Crystal; Space group; Case; Method; Remark; Result; expt.
zinc-blende GaSb; F-43m; -; r²SCAN0; -; lattice constant a 6.096 Å; a = 6.09 Å (single crystal, 300 K)
L12 Pt3Y; -; -; r²SCAN0; -; volume 16.9 Å³/atom; volume 16.84 Å³/atom (diffraction)
L12 FePd3; Pm-3m; -; r²SCANh; -; volume 14.4 Å³/atom; -
TbB2; P6/mmm; -; PET-OMat (a learned potential that was trained on PBE), at its own relaxed structure and not DFT's; -; volume 12.3 Å³/atom; volume 12.20 Å³/atom (diffraction)
Mn5Si3-type Zr5Si3; -; -; GGA-PBE; -; "lattice constant a 8.000 Å; lattice constant c 5.577 Å"; a = 7.903, c = 5.581 Å
Er2Ba3P4S16; Pbcn, No. 60; -; PBE0; -; volume 25.3 Å³/atom; volume 24.56 Å³/atom (293 K, diffraction)
AsSeI; P2_1/c, No. 14; -; r²SCAN+rVV10, corrected for spin-orbit coupling; -; formation energy -0.18 eV/atom; -
C15 Co2Zr; Fd-3m, No. 227; -; vdW-DF2; -; lattice constant a 7.042 Å; a = 6.953 Å (C15)
TiS3; P2_1/m, No. 11; -; r2SCAN meta-GGA; -; cohesive energy 4.50 eV per atom; -
face-centered cubic Pt; -; -; optB86b-vdW; -; "isotropic shear modulus 55.7 GPa; isotropic Young's modulus 156 GPa; isotropic Poisson's ratio 0.402; elastic constant C11 327 GPa; elastic constant C12 237 GPa; elastic constant C13 237 GPa"; shear modulus 61 GPa (fcc, commercial purity), Young's modulus 168 GPa (isotropic), Poisson's ratio 0.39, C11 346.7 GPa (single crystal, 300 K), C12 250 GPa (single crystal)
MnBr2; P-3m1, No. 164; -; SCAN; in its own antiferromagnetic order; net magnetic moment 0.00 μB/atom; -
rock-salt CaO; Fm-3m; -; HSEsol; -; computed band gap 5.21 eV; band gap 7.0 eV (NaCl type, approximate value)
PtCaO3; Cmcm, No. 63; -; rev-vdW-DF2; -; "elastic constant C33 312 GPa; elastic constant C44 67.9 GPa; elastic constant C66 87.0 GPa"; -
Ir3La; R-3m, No. 166; -; PET-OMat (a learned potential that was trained on PBE), at its own relaxed structure and not DFT's; -; volume 18.8 Å³/atom; -
NaH; Fm-3m, No. 225; -; B3LYP; -; formation energy -0.31 eV/atom; formation enthalpy -56 kJ/mol (298 K, calorimetry)
orthorhombic IrV; -; -; PBE0; -; spin moment of V 0.80 μB; -
KI; Fm-3m, No. 225; -; revPBE; -; electronic permittivity 2.62; electronic permittivity 2.69 (NaCl type)
PtPr; Pnma, No. 62; -; MS2; -; formation energy -1.04 eV/atom; PtPr (Cmcm): formation enthalpy -206.9 kJ/mol (298 K, high temperature calorimetry)
LuLa3Se6; Pnnm, No. 58; -; r2SCAN meta-GGA; -; volume 27.5 Å³/atom; volume 26.68 Å³/atom (193 K, diffraction)
cubanite (Fe2CuS3); -; -; vdW-DF3-opt2; -; formation energy -0.42 eV/atom; -
2H-WSe2; P63/mmc; on the r2SCAN+rVV10 structure; LC-ωPBE; -; computed least direct gap 5.68 eV; smallest direct gap 1.73 eV (2H)
O3-VLiO2; -; -; HSE06+D3; -; volume 8.5 Å³/atom; -
rutile ZnF2; P42/mnm; -; BEEF-vdW, with its ensemble's spread; -; formation energy -2.41 eV/atom; formation enthalpy -764.4 kJ/mol (298 K, fluorine bomb calorimetry)
BaMn2As2; I4/mmm; -; r2SCAN meta-GGA; -; "longitudinal speed of sound 3.98 km/s; transverse speed of sound 2.29 km/s; Debye temperature 263 K"; Debye temperature 246 K (tetragonal ThCr2Si2-type, calorimetric, low-temperature heat capacity)
tetragonal LaOCl; P4/nmm; on the r2SCAN structure; CAM-B3LYP; -; computed least direct gap 8.84 eV; -
MnWO4; P2/c; -; vdW-DF-cx; -; volume 11.2 Å³/atom; volume 11.53 Å³/atom (diffraction)
B1 TaC; -; -; vdW-DF2; -; lattice constant a 4.554 Å; a = 4.454 Å (cubic)
HgSb4S8; C2/c; -; r²SCAN+rVV10; -; cohesive energy 3.10 eV per atom; -
CuCd(SeO3)2; P21/c; -; SCAN; -; formation energy -1.00 eV/atom; -
Ta4AlC3; P63/mmc; -; optB86b-vdW; without LO-TO splitting; highest zone-center phonon frequency 715 cm-1; highest zone-centre phonon 685 cm⁻¹ (α, highest Raman-active mode, E1g, Raman spectroscopy)
Si-I; -; -; revPBE+D3; D3 may have made this false; "isotropic shear modulus 64.1 GPa; isotropic Young's modulus 157 GPa; isotropic Poisson's ratio 0.222; elastic constant C11 158 GPa; elastic constant C12 61.9 GPa; elastic constant C13 61.9 GPa"; "shear modulus 64.1 GPa, Young's modulus 160 GPa (roughly), Poisson's ratio 0.28 (298 K), C11 165.6 GPa (298 K), C12 64 GPa (cubic, single crystal, 298 K, adiabatic), C13 63.9 GPa (single crystal, literature standard; sample axes, axes 1 and 2 not cube axes)"
C15 NbCr2; Fd-3m; -; rev-vdW-DF2; -; "isotropic shear modulus 58.8 GPa; isotropic Young's modulus 163 GPa; isotropic Poisson's ratio 0.385; elastic constant C11 304 GPa; elastic constant C12 202 GPa; elastic constant C13 202 GPa"; shear modulus 79.6 GPa (experiment quoted from Chu et al. 1995), Young's modulus 214.1 GPa (experiment quoted from Chu et al. 1995), Poisson's ratio 0.34 (experiment quoted from Chu et al. 1995)